Calculations on Ag2RaSiSe4 [I222] with DFT-HSE06 yield a calculated energy band gap of 1.4 eV.
With rVV10, we obtain for CS2 [Pnma] a calculated energy band gap of 2.6 eV.
With DFT (LDA), we obtain for TiSrO3 [R3c] a calculated energy band gap of 2.0 eV. In the lab, TiSrO3 (Pm-3m) shows a band gap of 3.24 eV (powder, diffuse reflectance).
With HSE06+D3(BJ), we obtain for Bi2SbTe3 [P-3m1] (-1.5% uniaxial strain along [0001]) a calculated energy band gap of 0.0 eV.
Calculations on 1T-HfTe2 with SCAN+rVV10 yield a calculated energy band gap of 0.0 eV.
Calculations on Pt6MnLi5 [Immm] (spins ferromagnetic) with DFT-HSE06 yield a calculated energy band gap of 0.0 eV.
Calculations on LaGeTaO6 [P42nm] with OFR2 yield a calculated energy band gap of 2.8 eV.
Calculations on Ti3Si [Fm-3m] with HISS yield a calculated energy band gap of 0.0 eV.
Calculations on RhCoZrMg [P-42m] (on the lattice of MgZrRuRh) with HSEsol+SOC yield a calculated energy band gap of 0.0 eV.
Calculations on Mo3NbSSe7 [P3m1] (+0.8% biaxial strain in the (0001) plane) with DFT-HSE06 yield a calculated energy band gap of 0.0 eV.
With GW (G₀W₀@r2SCAN), we obtain for Sc2S2Te [Immm] (-1.5% biaxial strain in the (001) plane) a calculated energy band gap of 2.0 eV.
With DFT-PBEsol, we obtain for Ge5Si4C [Imm2] (+3% biaxial strain in the (001) plane, other dimensions held) a calculated energy band gap of 0.0 eV.
With mBJ, we obtain for K2Sb2SSe3 [P1] (at 4 GPa) a calculated energy band gap of 1.4 eV.
Calculations on AgCs2SbF6 [Fm-3m] (on the lattice of Cs2KSbF6) with DFT-r2SCAN yield a calculated energy band gap of 2.7 eV.
With DFT-PBEsol, we obtain for Ti4CN3 [Cmmm] (+0.8% uniaxial strain along [010]) a calculated energy band gap of 0.0 eV.
With HSE06@PBE, we obtain for Ge2SiN4 [Fd-3m] (-1.5% biaxial strain in the (001) plane) a calculated energy band gap of 2.8 eV.
Calculations on HgCd3Se2Te2 [R3m] with r2SCANh yield a calculated energy band gap of 0.7 eV.
Calculations on SrCa3Hf4Sb8 [R-3m] (at 6 GPa) with LAK yield a calculated energy band gap of 0.0 eV.
Calculations on SnBr2 [Pnma] with DFT-HSE06 yield a calculated energy band gap of 3.1 eV. Experiment gives SnBr2 (Pnma) a band gap of 3.4 eV (powder, 300 K, diffuse reflectance).
With vdW-DF-cx, we obtain for L12 SnPt3 [Pm-3m] a calculated energy band gap of 0.0 eV.
Calculations on La2Y3LuO9 [P3m1] (-1.6% biaxial strain in the (10-10) plane) with optPBE-vdW yield a calculated energy band gap of 4.0 eV.
With CAM-B3LYP, we obtain for ZnCd3S3Te [P3m1] a calculated energy band gap of 3.2 eV.
With DFT-PBEsol, we obtain for TaSi2 [Pnma] (on the lattice of MoSi2) a calculated energy band gap of 0.0 eV. When unstrained TaSi2 (P6222) is measured, the band gap is 0 eV (a metal, no gap).
With DFT-HSE06, we obtain for fergusonite NbGdO4 (-2% uniaxial strain along [010]) (remark: doubtful: the k-points may have missed a band edge, or a crossing of bands) a calculated energy band gap of 5.2 eV. Experimentally, unstrained NbGdO4 (monoclinic fergusonite, C2/c) has a band gap of 4.93 eV (powder, UV-vis diffuse reflectance).